Simulation summary

According to MACE-MPA-0+D3(BJ) (machine-learned potential), GaInSc2Se6 (P-3m1) (remark: without LO-TO splitting) has a highest zone-center phonon of 331 cm-1.

According to HSE06@PBE, Ga3InTe4 (P3m1) has a calculated band gap of 0.65 eV.

According to DFT-r2SCAN, MoNb (Cmmm) has a volume of 16.7 Å³/atom.

According to PET-OMat-S (machine-learned potential), HfN2Zr (Pmmn) has a shear modulus (Hill average) of 142.9 GPa, a Young's modulus (Hill average) of 357.2 GPa, a Poisson's ratio (Hill average) of 0.249, a longitudinal speed of sound in a polycrystal of 6.431 km/s, a transverse speed of sound in a polycrystal of 3.716 km/s and an elastic Debye temperature of 537.3 K.

At the DFT-PBEsol level, BAlAs2 (P-4m2) shows a volume of 18.0 Å³/atom.

At the SevenNet-0 (machine-learned potential) level, BaHfO7Ti2 (Imma) shows a lowest optical phonon at the zone centre (negative if imaginary) of -241.7 cm⁻¹.

Measurements on HfO3Sr (Pnma) find a band gap of 6.1 eV (film, spectroscopic ellipsometry). At the DFT-HSE06 level, HfO3Sr (P4mm) shows a calculated smallest direct gap of 5.835 eV.

At the DFT-r2SCAN level, Nb3O8Ta (C222) shows a density of states within about 0.4 eV of the Fermi level of 0.185 states/eV per atom.

According to revTPSS, CGe5Si4Sn2 (P1) (+4.5% shear strain between [001] and [010]) has a calculated band gap of 0.00 eV.

At the PET-OMat-S+D3(BJ) (machine-learned potential) level, As2Se3 (C2/m) (-1% biaxial strain in the (100) plane) shows an energy relative to the unstrained cell of 1.314 meV/atom and a mean in-plane stress, positive in tension of -0.932 GPa.

As measured, O2Zr (monoclinic, P21/c) has a smallest direct gap of 5.3 eV (electron energy loss spectroscopy). At the HSE06@PBE level, O2Zr (Pca21) shows a calculated smallest direct gap of 6.038 eV.

At the DFT-PBEsol level, B2FeIr2Mo (Pmn21) (-2% biaxial strain in the (010) plane) shows a density of states within about 0.4 eV of the Fermi level of 0.589 states/eV per atom, a spin polarisation near the Fermi level of -0.47 %, a largest spin moment on one atom of 2.063 μB, an energy relative to the unstrained cell of 10.61 meV/atom and a mean in-plane stress, positive in tension of -7.483 GPa.

At the GFN1-xTB (tight binding) level, SiGe (Imm2) (+1.6% uniaxial strain along [100], other dimensions held) (remark: doubtful: the gap is so narrow that the bands may be inverted) shows a hole mass (harmonic mean over directions) of 0.183 m_e.

At the PET-OMat-S (machine-learned potential) level, CrMoO6 (P4/mmm) shows a volume of 13.4 Å³/atom.

When ClLi (Fm-3m) at ambient pressure is measured, the volume is 17.00 Å³/atom (diffraction). At the DFT-r2SCAN level, wurtzite ClLi (at 2 GPa) shows a volume of 19.3 Å³/atom.

According to DFT-PBE, C5GeSi5Sn (R3) (-2% biaxial strain in the (0001) plane) has a lattice constant a of 5.614 Å, a lattice constant c of 16.38 Å, a density of 4.365 g/cm³, a mean distance to the nearest neighbour of 1.935 Å, a shortest distance from Sn to its first shell of neighbours of 2.208 Å and a longest distance from Sn to its first shell of neighbours of 2.216 Å.